1. hafnium orthosilicate (Cmmm), at 3 GPa: DFT-PBEsol (remark: without LO-TO splitting) highest optical phonon frequency at Γ 867 cm^-1 [measured: HfSiO4 (I41/amd) at ambient pressure: highest zone-centre phonon 1018 cm⁻¹ (Raman spectroscopy)]
2. hexagonal close-packed ruthenium metal, +3% biaxial strain in (10$\bar{1}$0), no Poisson relaxation: EAM (force field) (remark: without LO-TO splitting) highest optical phonon frequency at Γ 348 cm^-1
3. CuAu-type GaInAs$_2$, +1.5% (001) biaxial strain: vdW-DF-C09 (remark: without LO-TO splitting) highest optical phonon frequency at Γ 229 cm^-1
4. GaGeSbTe4 (I-4m2): PET-OMAD-S (machine-learned potential) (remark: without LO-TO splitting) highest optical phonon frequency at Γ 144 cm^-1
5. 1T-titanium diselenide (P$\bar{3}$m1), +1% (0001) biaxial strain: DFT (LDA) (remark: without LO-TO splitting) highest optical phonon frequency at Γ 308 cm^-1
6. α-Zr$_2$N$_2$S, +2.4% biaxial strain in (11$\bar{2}$0), no Poisson relaxation: PET-OMat-S+D3(BJ) (machine-learned potential) (remark: without LO-TO splitting) highest optical phonon frequency at Γ 558 cm^-1
7. GeBiSbSe$_4$ (I$\bar{4}$m2): PET-OMAD-S (machine-learned potential) (remark: without LO-TO splitting) highest optical phonon frequency at Γ 148 cm^-1
8. theta-aluminum oxide: PET-OMAD-S+D3(BJ) (machine-learned potential) (remark: without LO-TO splitting) highest optical phonon frequency at Γ 825 cm^-1 [measured: Al2O3 (corundum, R-3c): highest zone-centre phonon 751 cm⁻¹ (ceramic, Raman backscattering)]
9. half-Heusler NiHfSi, +2.25% uniaxial deformation along [001]: DFT-PBEsol (remark: without LO-TO splitting) highest optical phonon frequency at Γ 313 cm^-1
10. Cu$_2$TaZr (P4mm): EAM (force field) (remark: without LO-TO splitting) highest optical phonon frequency at Γ 246 cm^-1
11. CuPt-ordered Ga2PAs (R3m), -1.5% uniaxial strain along [0001]: GFN1-xTB (tight binding) (remark: without LO-TO splitting) highest optical phonon frequency at Γ 314 cm^-1
12. tantalum dihydride (Fm$\bar{3}$m): DFT (LDA) (remark: without LO-TO splitting) highest optical phonon frequency at Γ 1339 cm^-1
13. cubic indium(III) nitride, -4.5% biaxial strain in (001), no Poisson relaxation: DFT-PBE (remark: without LO-TO splitting) highest optical phonon frequency at Γ 516 cm^-1 [measured: InN (F-43m): highest zone-centre phonon 457 cm⁻¹ (film, Raman scattering)]
14. B2 CuY: DFT-PBEsol (remark: without LO-TO splitting) highest optical phonon frequency at Γ 148 cm^-1
15. MnFePb4 (I422): MACE-MPA-0 (machine-learned potential) (remark: without LO-TO splitting) highest optical phonon frequency at Γ 128 cm^-1
16. SnSi$_2$Ge$_3$ (Imm2), +2.4% biaxial strain in (001), no Poisson relaxation: GFN1-xTB (tight binding) (remark: without LO-TO splitting) highest optical phonon frequency at Γ 319 cm^-1
17. InAgPdTi (F$\bar{4}$3m), at 4 GPa: DFT-PBEsol (remark: without LO-TO splitting) highest optical phonon frequency at Γ 198 cm^-1
18. BaSnHf2O6 (P4/mmm): DFT-PBE (remark: without LO-TO splitting) highest optical phonon frequency at Γ 741 cm^-1
19. Ba2BiTaO6 (R-3), +0.8% biaxial strain in the (0001) plane: SevenNet-0+D3(BJ) (machine-learned potential) (remark: without LO-TO splitting) highest optical phonon frequency at Γ 748 cm^-1
20. SnSi$_3$C$_4$ (P$\bar{4}$3m), -3.6% uniaxial deformation along [111]: DFT-PBEsol (remark: without LO-TO splitting) highest optical phonon frequency at Γ 809 cm^-1
21. Pb3Zr2TiO9 (Amm2): DFT-PBEsol (remark: without LO-TO splitting) highest optical phonon frequency at Γ 766 cm^-1
22. In2PSb (P-4m2): DFT (r2SCAN) (remark: without LO-TO splitting) highest optical phonon frequency at Γ 294 cm^-1
23. InGaAlP3 (P3m1), +1% biaxial strain in the (0001) plane: DFT-PBEsol (remark: without LO-TO splitting) highest optical phonon frequency at Γ 432 cm^-1
24. PdCo$_2$ (P$\bar{3}$m1), -3% biaxial strain in (0001), no Poisson relaxation: MACE-MPA-0 (machine-learned potential) (remark: without LO-TO splitting) highest optical phonon frequency at Γ 278 cm^-1
25. SnGeSe$_2$ (Cm): PET-OMat-S (machine-learned potential) (remark: without LO-TO splitting) highest optical phonon frequency at Γ 173 cm^-1
26. rutile (titania), -3% (100) biaxial strain: DFT-PBE (remark: without LO-TO splitting) highest optical phonon frequency at Γ 787 cm^-1 [measured: unstrained TiO2 (rutile, P42/mnm): highest zone-centre phonon 826 cm⁻¹ (single crystal, B2g mode)]
27. GaLi$_3$ (Fm$\bar{3}$m), at the lattice parameters of Li$_3$Ag: MACE-MPA-0 (machine-learned potential) (remark: without LO-TO splitting) highest optical phonon frequency at Γ 345 cm^-1
28. ZnCdSSe (P3m1), uniaxially strained by +3.6% along [0001], zero transverse strain: PET-OMAD-S (machine-learned potential) (remark: without LO-TO splitting) highest optical phonon frequency at Γ 253 cm^-1
29. Ga$_2$SeS, free-standing 2D crystal, both in-plane lattice constants changed by -1%: PET-OMat-S (machine-learned potential) (remark: without LO-TO splitting) highest optical phonon frequency at Γ 327 cm^-1
30. w-boron nitride (P6$_3$mc), +2% biaxial strain in (10$\bar{1}$0), no Poisson relaxation: PET-OMat-S (machine-learned potential) (remark: without LO-TO splitting) highest optical phonon frequency at Γ 1082 cm^-1 [measured: unstrained BN (hexagonal, P63/mmc): highest zone-centre phonon 1370 cm⁻¹ (Lorentz oscillator parameters from literature infrared data)]
31. Cr3Si-type Nb$_3$Sb, -3.6% (001) biaxial strain: DFT-PBE (remark: without LO-TO splitting) highest optical phonon frequency at Γ 266 cm^-1 [measured: unstrained Nb3Sb (Pm-3n): highest zone-centre phonon 257 cm⁻¹ (single crystal, 283 K, Raman scattering)]
32. AlPtCuTi (P4mm): SevenNet-l3i5 (machine-learned potential) (remark: without LO-TO splitting) highest optical phonon frequency at Γ 277 cm^-1